DFT results

We ran HSE06 on Sr4SbBr5 [C2/m] and found that its average volume per atom is 39.4 A^3/atom.
When MgSO4 (magnesium sulfate) [I4_1/amd] is calculated with SevenNet-0+D3(BJ) (machine-learned potential), the average volume per atom is 10.1 A^3/atom. Experiment gives MgSO4 (Pnma) a volume of 11.35 Å³/atom (293 K, diffraction).